Calculated properties

β-K2SO4-type thallous selenate by HSEsol (remark: it relaxed far from the starting structure) → atomic volume 18.8 A^3/atom [lab value: volume 18.91 Å³/atom (diffraction)]
matlockite-type SrClF in P4/nmm by HSE06+D3 → atomic volume 19.2 A^3/atom [lab value: volume 19.74 Å³/atom (diffraction)]
L21 Co2FeSi by DFT-r2SCAN → atomic volume 11.0 A^3/atom
C15 GdFe2 in Fd-3m, no. 227 by DFT-PBEsol → atomic volume 15.0 A^3/atom
orthorhombic K2CuNbS4 in Fddd, no. 70 by BEEF-vdW → atomic volume 27.8 A^3/atom [lab value: volume 26.50 Å³/atom (diffraction)]
spinel ZnSc2S4 by PBE0 → atomic volume 20.7 A^3/atom
orthorhombic Ga2Sn2S5 in Pna21, no. 33 by LAK → atomic volume 25.7 A^3/atom [lab value: volume 23.33 Å³/atom (diffraction)]
B1 common salt by LAK → atomic volume 21.4 A^3/atom [lab value: volume 22.42 Å³/atom (295 K, diffraction)]
hexagonal vanadium diboride by r²SCAN+D4 → atomic volume 7.7 A^3/atom [lab value: volume 7.93 Å³/atom (295 K, diffraction)]
corundum-type Mg4Ta2O9 in P-3c1 by vdW-DF2 → atomic volume 11.4 A^3/atom [lab value: volume 10.82 Å³/atom (diffraction)]
orthorhombic perovskite strontium metaplumbate by rVV10 → atomic volume 15.5 A^3/atom [lab value: volume 14.54 Å³/atom (diffraction)]
α-strontium monoaluminate by DFT-PBEsol → atomic volume 13.7 A^3/atom [lab value: volume 13.71 Å³/atom (diffraction)]
type-II clathrate Na3Si17 by r²SCAN+D3 → atomic volume 19.6 A^3/atom
cubic spinel cadmium indium oxide by DFT-PBE → atomic volume 14.4 A^3/atom [lab value: volume 13.75 Å³/atom (diffraction)]
AuCu3-type TmIn3 by DFT-PBEsol → atomic volume 23.3 A^3/atom [lab value: volume 23.72 Å³/atom (diffraction)]
PrH2 in Fm-3m by vdW-DF-cx → atomic volume 13.9 A^3/atom [lab value: volume 13.80 Å³/atom (diffraction)]
tetragonal barium dioxide by DFT-HSE06 → atomic volume 16.6 A^3/atom [lab value: volume 16.52 Å³/atom (diffraction)]
Mn5Si3-type Y5Si3 by vdW-DF3-opt2 → atomic volume 24.2 A^3/atom
CaBi2 in Cmcm by LAK → atomic volume 33.3 A^3/atom [lab value: volume 30.82 Å³/atom (diffraction)]
pyrite-type osmium(IV) sulfide in Pa-3, no. 205 by DFT-PBEsol → atomic volume 14.7 A^3/atom [lab value: volume 14.79 Å³/atom (diffraction)]
C40 chromium disilicide in P6222, no. 180 by vdW-DF-cx → atomic volume 11.7 A^3/atom [lab value: volume 12.02 Å³/atom (diffraction)]
beta-ruthenium tetraphosphide in P-1, no. 2 by revPBE+D3 → atomic volume 15.0 A^3/atom [lab value: volume 15.44 Å³/atom (diffraction)]
cubic Pd2MnSn in Fm-3m, no. 225 by DFT-r2SCAN → atomic volume 16.4 A^3/atom [lab value: volume 16.25 Å³/atom (diffraction)]
chalcopyrite copper aluminium disulphide by r²SCANh → atomic volume 18.4 A^3/atom [lab value: volume 18.38 Å³/atom (diffraction)]
spinel manganese thiochromite by r²SCANh → atomic volume 18.6 A^3/atom [lab value: volume 18.45 Å³/atom (diffraction)]
monoclinic Pb3BiV3O12 in Cc, no. 9 by revPBE+D3 → atomic volume 16.6 A^3/atom
tetragonal Cs5P5Se12 in P-4, no. 81 by SCAN → atomic volume 34.4 A^3/atom [lab value: volume 33.46 Å³/atom (292 K, diffraction)]
tetragonal Nb5Ge3 by DFT-r2SCAN → atomic volume 16.7 A^3/atom
orthorhombic strontium pyroniobate in Cmc21, no. 36 by r²SCANh → atomic volume 13.8 A^3/atom [lab value: volume 13.58 Å³/atom (diffraction)]
Pd2Ga in Pnma by HSE06+D3 → atomic volume 13.9 A^3/atom [lab value: volume 14.54 Å³/atom (diffraction)]
alpha-tricadmium diarsenide in I41/acd, no. 142 by DFT-PBEsol → atomic volume 25.2 A^3/atom [lab value: volume 25.36 Å³/atom (100 K, diffraction)]
orthorhombic CsLu7Se11 in Cmce, no. 64 by B3LYP → atomic volume 30.2 A^3/atom [lab value: volume 28.19 Å³/atom (293 K, diffraction)]